r²SCAN gives a neutral S vacancy in AuCrS2 in R-3m (32-atom cell) a calculated largest eigenvalue gap in the neighborhood of the Fermi level of 0.921 eV and a calculated ε(lowest unoccupied) − ε(highest occupied) of 0.921 eV.
PBE+D3 predicts that In2GaAl2P5 in Cm has a calculated largest eigenvalue gap in the neighborhood of the Fermi level of 1.489 eV and a calculated ε(lowest unoccupied) − ε(highest occupied) of 1.489 eV.
PBEsol predicts that In2Ga3AlN6 in P3m1 has a calculated largest eigenvalue gap in the neighborhood of the Fermi level of 0.669 eV and a calculated ε(lowest unoccupied) − ε(highest occupied) of 0.669 eV.
As measured, undoped InGaS3 (P61) has a band gap of 2.73 eV (imaging spectroscopic ellipsometry). r²SCAN0 gives a neutral In-on-Ga antisite in InGaS3 in R32 (30-atom cell) (remark: doubtful: the k-points may have missed a band edge, or a crossing of bands) a calculated largest eigenvalue gap in the neighborhood of the Fermi level of 2.782 eV and a calculated ε(lowest unoccupied) − ε(highest occupied) of 2.782 eV.
Measurements on GaS (3-layer polytype, R-3m) find a band gap of 2.55 eV (film, room-temperature photoluminescence). PBE+D3(BJ) predicts that Zn incorporated on the Ga sublattice (Zn_Ga) in gallium(II) sulfide in R-3m (+2.4% biaxial strain in the (0001) plane, 1/14 doping) has a calculated largest eigenvalue gap in the neighborhood of the Fermi level of 0.754 eV and a calculated ε(lowest unoccupied) − ε(highest occupied) of 0.000 eV.
HSE06@PBE gives Mg2GeSiO6 in R3 a calculated largest eigenvalue gap in the neighborhood of the Fermi level of 6.868 eV and a calculated ε(lowest unoccupied) − ε(highest occupied) of 6.868 eV.
As measured, Mg0.5Zn0.5O (alloy) has a band gap of 4.5 eV (film, metastable solid solution). PBEsol predicts that Ga incorporated on the Mg sublattice (Ga_Mg) (site 2 of 2) in ordered Mg0.5Zn0.5O in C2/m (substituted fraction x = 1/6) has a calculated largest eigenvalue gap in the neighborhood of the Fermi level of 1.555 eV and a calculated ε(lowest unoccupied) − ε(highest occupied) of 0.000 eV.
Experiment gives ScAgO2 (R-3m) an optical gap of 3.8 eV (powder, diffuse reflectance). PBE predicts that ScAgO2 in P63/mmc has a calculated largest eigenvalue gap in the neighborhood of the Fermi level of 2.169 eV and a calculated ε(lowest unoccupied) − ε(highest occupied) of 2.169 eV.
HSE06 predicts that the neutral O vacancy (V_O) (site 2 of 4) in LuScSi2O7 in C2 (33-site supercell) has a calculated largest eigenvalue gap in the neighborhood of the Fermi level of 4.319 eV and a calculated ε(lowest unoccupied) − ε(highest occupied) of 4.319 eV.
HSEsol gives Mg incorporated on the Sc sublattice (Mg_Sc) in thortveitite (scandium disilicate) (25% Mg doping) a calculated largest eigenvalue gap in the neighborhood of the Fermi level of 5.677 eV, a calculated ε(lowest unoccupied) − ε(highest occupied) of 0.000 eV, a net μ_spin per cell of 1 Bohr magnetons and a largest on-site spin moment of 0.212 Bohr magnetons.
r²SCAN predicts that ordered In0.75Ga0.25N in P-42m ((001) biaxial strain, ε∥ = +0.75%) has a calculated largest eigenvalue gap in the neighborhood of the Fermi level of 0.265 eV and a calculated ε(lowest unoccupied) − ε(highest occupied) of 0.265 eV.
HSE06@PBE gives a neutral Te antisite on the Hf site (Te_Hf) in a sheet of Hf2ZrS4Te2 (36-site supercell) a calculated largest eigenvalue gap in the neighborhood of the Fermi level of 1.564 eV and a calculated ε(lowest unoccupied) − ε(highest occupied) of 1.564 eV.
HSE06@PBE predicts that a neutral F vacancy (1-fold site) in CsTlSnF6 in P3m1 (27-atom cell) has a calculated largest eigenvalue gap in the neighborhood of the Fermi level of 2.519 eV, a calculated ε(lowest unoccupied) − ε(highest occupied) of 1.858 eV, a net μ_spin per cell of 1 Bohr magnetons and a largest on-site spin moment of 0.265 Bohr magnetons.
PBEsol predicts that the neutral Ge vacancy (V_Ge) (site 1 of 2) in ordered Ge0.5Si0.5O2 in Pmmm (36-site supercell) (remark: doubtful: the moment doesn't fit the electron count, so bands are partly filled on this k-mesh) has a calculated largest eigenvalue gap in the neighborhood of the Fermi level of 2.985 eV and a calculated ε(lowest unoccupied) − ε(highest occupied) of 0.000 eV.
PBE0 predicts that Sb substituting for Se (site 2 of 3) in InGa3TeSe3 in P3m1 (1 in 12) has a calculated largest eigenvalue gap in the neighborhood of the Fermi level of 0.994 eV and a calculated ε(lowest unoccupied) − ε(highest occupied) of 0.000 eV.
LDA predicts that Al incorporated on the Cd sublattice (Al_Cd) in CdMnTi2O6 in Pc (substituted fraction x = 1/4) (remark: not the ground state; doubtful: the moment doesn't fit the electron count, so bands are partly filled on this k-mesh) has a calculated largest eigenvalue gap in the neighborhood of the Fermi level of 0.779 eV and a calculated ε(lowest unoccupied) − ε(highest occupied) of 0.000 eV.
PBE predicts that Ga incorporated on the Sn sublattice (Ga_Sn) (next to 3 S and 3 Se) in a sheet of Sn3S2Se4 (substituted fraction x = 1/9) has a calculated largest eigenvalue gap in the neighborhood of the Fermi level of 0.655 eV and a calculated ε(lowest unoccupied) − ε(highest occupied) of 0.000 eV.
PBE gives K2LiAgS2 in P-4m2 a calculated largest eigenvalue gap in the neighborhood of the Fermi level of 1.425 eV and a calculated ε(lowest unoccupied) − ε(highest occupied) of 1.425 eV.
LDA gives Ta incorporated on the W sublattice (Ta_W) (next to 5 S and 1 Se) in W3S5Se in Cm (substituted fraction x = 1/9) a calculated largest eigenvalue gap in the neighborhood of the Fermi level of 0.775 eV and a calculated ε(lowest unoccupied) − ε(highest occupied) of 0.000 eV.
HSE06 gives InGaAlAs3 in Imm2 a calculated largest eigenvalue gap in the neighborhood of the Fermi level of 1.181 eV and a calculated ε(lowest unoccupied) − ε(highest occupied) of 1.181 eV.
HSE03 gives ordered Hf0.75Ti0.25O2 in I-42m a calculated largest eigenvalue gap in the neighborhood of the Fermi level of 4.748 eV and a calculated ε(lowest unoccupied) − ε(highest occupied) of 4.748 eV.
In experiments on undoped AlN (zincblende, F-43m), the band gap is 5.4 eV (0 K). LDA (VWN) predicts that In incorporated on the Al sublattice (In_Al) in cubic aluminum nitride in F-43m (substituted fraction x = 1/27) has a calculated largest eigenvalue gap in the neighborhood of the Fermi level of 3.144 eV and a calculated ε(lowest unoccupied) − ε(highest occupied) of 3.144 eV.
optB88-vdW gives a neutral Li interstitial in CdZn5O6 in P3m1 (36-atom cell) (remark: doubtful) a calculated largest eigenvalue gap in the neighborhood of the Fermi level of 0.452 eV.
PBE0 gives InGaSSe in P3m1 a calculated largest eigenvalue gap in the neighborhood of the Fermi level of 1.998 eV and a calculated ε(lowest unoccupied) − ε(highest occupied) of 1.998 eV.
HSE06 predicts that HfZrO4 in P-4m2 has a calculated largest eigenvalue gap in the neighborhood of the Fermi level of 5.964 eV and a calculated ε(lowest unoccupied) − ε(highest occupied) of 5.964 eV.
HSE06@PBE predicts that HfZrSi2O8 in I-4m2 has a calculated largest eigenvalue gap in the neighborhood of the Fermi level of 6.828 eV and a calculated ε(lowest unoccupied) − ε(highest occupied) of 6.828 eV.
HSE06 predicts that B incorporated on the Si sublattice (B_Si) (site 1 of 2) in ordered Sn0.25Si0.75O2 in Cmmm (substituted fraction x = 1/6) has a calculated largest eigenvalue gap in the neighborhood of the Fermi level of 4.112 eV, a calculated ε(lowest unoccupied) − ε(highest occupied) of 0.232 eV, a net μ_spin per cell of 1 Bohr magnetons and a largest on-site spin moment of 0.334 Bohr magnetons.
Measurements on AlIn3P4 (alloy, P63mc) find a band gap of 2.05 eV (nanostructure, 300 K, cathodoluminescence). HSE06@PBE predicts that AlIn3P4 in P-43m has a calculated largest eigenvalue gap in the neighborhood of the Fermi level of 1.764 eV and a calculated ε(lowest unoccupied) − ε(highest occupied) of 1.764 eV.
PBE gives vacancy-ordered double perovskite Cs2GeCl6 in Fm-3m a calculated largest eigenvalue gap in the neighborhood of the Fermi level of 3.042 eV and a calculated ε(lowest unoccupied) − ε(highest occupied) of 2.210 eV.
LDA gives Mg2AlN2I in I-4m2 a calculated largest eigenvalue gap in the neighborhood of the Fermi level of 1.923 eV and a calculated ε(lowest unoccupied) − ε(highest occupied) of 1.923 eV.
LDA gives S incorporated on the As sublattice (S_As) in Al3P2As in Imm2 (20% S doping) a calculated largest eigenvalue gap in the neighborhood of the Fermi level of 1.427 eV and a calculated ε(lowest unoccupied) − ε(highest occupied) of 0.000 eV.
LDA predicts that Ga substituting for Si in Ge3Si3N8 in R3 (1 in 6) has a calculated largest eigenvalue gap in the neighborhood of the Fermi level of 2.427 eV and a calculated ε(lowest unoccupied) − ε(highest occupied) of 0.000 eV.